DFT results

Task: estimate the r2SCAN+D4 result for trigonal ZnMgO₂ (#156).
Answer: theoretical minimum direct band gap 2.326 eV
As measured, ZnMgO2 (alloy, P63mc) has a band gap of 4.5 eV (film).

Task: estimate the DFT-PBEsol result for hexagonal Fe₃Li₂TeO₈ (#186) (under biaxial strain of +1.5% in the (0001) plane).
Answer: density of states N(E) averaged over approximately EF ± 0.4 eV 0.525 states/eV per atom, spin polarization near the Fermi level -36.56 % and max. atomic spin moment ms 3.690 μB

Q: What does DFT-r2SCAN give for a 2D slab of Sn₃Se₄S₂ (+2% in-plane uniaxial strain perpendicular to the shortest lattice vector)?
A: The unit-cell parameter a is 6.513 Å, the lattice parameter b is 11.57 Å, the mean nearest-neighbor separation is 2.637 Å, the z_max − z_min of the atomic positions is 3.160 Å, the minimum first-shell distance around S is 2.590 Å and the longest S bond length in the first coordination shell is 2.601 Å.

Task: estimate the DFT-PBEsol result for BaSrTi2O6 (P4/mmm).
Answer: formation energy -3.27 eV atom⁻¹

Task: estimate the DFT-PBEsol result for monoclinic SnTi₂Pb₃O₉ (#6) (+2% (001) biaxial strain, out-of-plane dimension fixed).
Answer: direction-averaged hole mass mh (harmonic mean) 0.636 m₀, E(ε) − E(0) 8.496 meV per atom and half-trace of the in-plane stress tensor (compression negative) 5.359 GPa

Task: estimate the DFT-PBEsol result for MgGeN2 (P3m1) (-0.75% biaxial strain in the (0001) plane).
Answer: unit-cell parameter a 3.189 Å, c 5.403 Å, calculated density 4.361 g/cm3, mean nearest-neighbor separation 1.878 Å, longest N bond length in the first coordination shell 2.150 Å and perpendicular strain ε⊥ along the (0001) normal 0.370 %
Measurements on unstrained MgGeN2 (Pna21) find a density of 4.41 g/cm³ (X-ray density, X-ray powder diffraction).

Q: What does DFT-PBE give for orthorhombic Ti₂NbHfSi₄ (#47) (remark: doubtful: it includes the strain energy of another functional's geometry)?
A: The formation energy is -0.44 eV atom⁻¹.

Q: What does optB88-vdW give for 1T-HfSe₂ (#164)?
A: The formation energy is -1.43 eV atom⁻¹.

Q: What does PET-OMAD-S (machine-learned potential) give for monoclinic NbTi₄N₅ (#12)?
A: The atomic volume is 9.5 Å^3/atom.

Q: What does DFT-PBEsol give for TaP4 (P4/mmm)?
A: The bulk elastic modulus is 137 GPa.

Task: estimate the vdW-DF-C09 result for monoclinic Ni₆VNb (#12) (under uniaxial strain of +2% in the [001] direction).
Answer: atomic volume 11.4 Å^3/atom

Q: What does DFT (LDA) give for a sheet of GeI2?
A: The E_vac − E_CBM is 4.23 eV.

Q: What does DFT-r2SCAN give for orthorhombic PbMg (#51) (remark: doubtful)?
A: The density of states N(E) averaged over approximately EF ± 0.2 eV is 0.377 states/eV per atom.

Task: estimate the DFT (LDA) result for ilmenite CdTiO3 (R-3).
Answer: atomic volume 11.5 Å^3/atom
Experimentally, it has a volume of 11.85 Å³/atom (diffraction).

Q: What does DFT (LDA) give for hexagonal TiZrHfN₃ (#187) (under biaxial strain of +1% in the (0001) plane)?
A: The density of states N(E) averaged over approximately EF ± 0.4 eV is 0.294 states/eV per atom.

Q: What does DFT-PBE give for hexagonal Nb₅ZrN₆ (#187)?
A: The density of states N(E) averaged over approximately EF ± 0.4 eV is 0.251 states/eV per atom.